Computed values

formula, symmetry, experimental value, theory, mean atomic volume [Å3/atom]
BaCaCu₃, #166, -, r2SCAN, 25.4
MgO₆SnSr₃, #167, -, PBEsol, 14.0
GeLaRh, #14, -, r2SCAN, 21.9
Na₂Os₅Rh₄Ti₈, #139, -, r²SCAN+rVV10, 15.8
wurtzite-derived BeN₂Si, -, volume = 8.36 Å³/atom (diffraction), r2SCAN, 8.3
Pb₄Th₅, #193, -, r2SCAN, 30.9
SrCrO4, P21/c, volume = 14.26 Å³/atom (diffraction), r²SCAN+rVV10, 14.0
AsV, #63, -, r2SCAN, 16.4
ZrGa2, Imma, ZrGa2 (Cmmm): volume = 17.69 Å³/atom (diffraction), r2SCAN, 17.4
NaBS2, R-3c, volume = 20.65 Å³/atom (diffraction), r2SCAN, 20.5
BrOSrTl, #11, -, r²SCAN+rVV10, 28.2
CeThN2, R-3m, -, PBE, 16.8
Ni₆Sn₆Ta₅, #8, -, PBEsol, 18.1
Li2TeO4, C2/c, Li2TeO4 (P4122): volume = 10.82 Å³/atom (diffraction), r2SCAN, 10.8
VON, P4/nmm, -, r²SCAN+D4, 11.7
CuKNa₂O₂, #107, -, r2SCAN, 16.8
Ba₄Li₃P₂Si, #6, -, r2SCAN, 32.0
Ba₂CO₄, #42, -, r2SCAN, 16.9
SrY2S4, Fd-3m, -, r2SCAN, 28.5
AlGa₂Ru₂, #139, -, r2SCAN, 13.7
CsCu₂P₂Y, #164, -, BEEF-vdW, 22.5
AlF₆LiZn, #3, -, r2SCAN, 9.9
RaSr2TeO6, R3, -, PBEsol, 15.6
CsLi₂O₂Rb, #12, -, optB86b-vdW, 17.8